At the PBE+D3(BJ) level, ordered WSe0.5Te1.5 (P-3m1) (at p = 1 GPa) shows a volume per atom of 23 Å^3/atom. According to hybrid DFT (HSE06), CdHgPCl (P3m1) has a calculated VBM–CBM gap of 0.2 eV. According to vdW-DF-cx, Ag1 Co2 Ta1 (P4/mmm) has a volume per atom of 13 Å^3/atom. According to rev-vdW-DF2, Pb1 S2 Zn1 (R3m) has a calculated Eg (direct) of 1.555 eV. According to DFT (PBE), Al3 B5 C1 (Amm2) (ε_biax = -3% in the (001) plane) has a calculated VBM–CBM gap of 0.0 eV. According to revPBE, Ba2AlTaO6 (barium aluminum tantalate) (P4/mmm) (remark: doubtful: it includes the strain energy of another functional's geometry) has an E_form of -2.9 eV atom⁻¹. According to EAM (force field), Co1 Fe2 Pd1 (P4/mmm) (remark: without LO-TO splitting) has an ω_max(Γ) of 258 1/cm. At the DFT (PBEsol) level, ordered Ta0.5Nb0.5N (Imm2) shows an E_form of -1.3 eV atom⁻¹. At the DFT (PBE) level, wurtzite gallium phosphide (P6_3mc) (uniaxial [11-20] strain of -1.2%) (remark: without LO-TO splitting) shows an ω_max(Γ) of 356 1/cm. Experiment gives unstrained GaP (F-43m) a highest zone-centre phonon of 366 cm⁻¹ (300 K, infrared reflectivity). At the DFT (PBE) level, Y4PSe3 (Pm-3m) (remark: without LO-TO splitting) shows an ω_max(Γ) of 253 1/cm. At the WC level, a sheet of MoS2 (+1.2% biaxial strain in its plane) shows an E_vac − E_CBM of 4.4 eV. According to DFT (PBEsol), cubic perovskite CaNbO3 (Pm-3m) has a lowest ω_opt(Γ) (< 0 if imaginary) of -88.58 1/cm. At the DFT-LDA level, InAlAsSb (P3m1) (+1.5% biaxial strain in the (10-10) plane, other dimensions held) shows an elastic strain energy of 5.105 meV per atom and an average in-plane stress (tensile positive) of 1.910 GPa. At the optB88-vdW level, I2 Ni2 O1 S1 (Pmm2) shows an E_form of -0.6 eV atom⁻¹. At the DFT (r2SCAN) level, L10 CoFe (at p = 7.5 GPa) shows an average DOS within approximately ±0.2 eV of the Fermi level of 0.370 states/eV per atom, a spin polarisation near the Fermi level of -26.68 % and a largest single-site spin moment (m_max) of 3.036 Bohr magnetons. In experiments on CoFe (Pm-3m) at ambient pressure, the ordered moment is 2.9 μB (for Fe, ordered alloy, neutron diffraction and magnetometer). At the DFT (PBE) level, a sheet of Ge1 S2 Se2 Ti1 (keeping the SnGeS2Se2 lattice) shows a workfunction of 6.2 eV. At the hybrid DFT (HSE06) level, Li8GeO6 (R-3) (+1.6% biaxial strain in the (0001) plane) shows a calculated VBM–CBM gap of 5.8 eV. At the r2SCAN+rVV10 level, Mo3 Se2 Te6 W1 (P3m1) (ε_biax = -2.4% in the (0001) plane) shows a unit-cell parameter a of 3.397 Å, a cell parameter along the c axis of 28.18 Å, a volumetric mass density of 8.225 g/cc, a mean NN distance of 2.647 Å, a shortest bond length from Te to its first coordination sphere of 2.696 Å and a longest Te–neighbour distance in the first coordination sphere of 2.704 Å. According to PET-OMat-S (machine-learned potential), ordered W0.5Mo0.5O3 (P4/n) (uniaxial [100] strain of -1.5%) has an elastic strain energy of 1.393 meV per atom and a σ (uniaxial, tension positive) of -2.118 GPa. At the DFT (PBE) level, HfWO4 (I-4m2) shows a volume per atom of 13 Å^3/atom. At the DFT-LDA level, Ta2O5 (Cmmm) (+0.8% biaxial strain in the (001) plane) (remark: doubtful) shows an electron effective mass m* of 0.39 m_e. According to PET-OMat-S (machine-learned potential), β-silicon nitride (uniaxial [1-100] strain of +2.4%) has an elastic strain energy of 5.929 meV per atom and a σ (uniaxial, tension positive) of 7.638 GPa. At the DFT (PBEsol) level, ordered Ga0.8Al0.2P (I-4) shows a calculated VBM–CBM gap of 1.5 eV. At the vdW-DF-cx level, Ag2 Cu3 In1 Sn2 (Pm) shows an average DOS within approximately ±0.2 eV of the Fermi level of 0.339 states/eV per atom.